How well do first-principles methods describe Cu2(SeO3)2·H2O (P21/c)?

Volume: calculated: r²SCAN+U 11.89 Å³/atom; DFT-r2SCAN 11.87 Å³/atom | measured: 11.85 Å³/atom (diffraction)